Computed values

With r2SCAN, we obtain for CsRbNaScF6 (P4/nmm) a calculated band gap of 7.98 eV.
Calculations on TiNiSb (F-43m) with PBEsol+SOC yield a calculated band gap of 0.00 eV.
With PBE0, we obtain for Ge2SbNbO6 (Amm2) a calculated band gap of 3.16 eV.
Calculations on MoSSe (P-3m1) with r2SCAN yield a calculated band gap of 0.67 eV. In the lab, MoSSe (Janus 1H monolayer, P3m1) shows an optical gap of 1.75 eV (monolayer, 77 K, photoluminescence).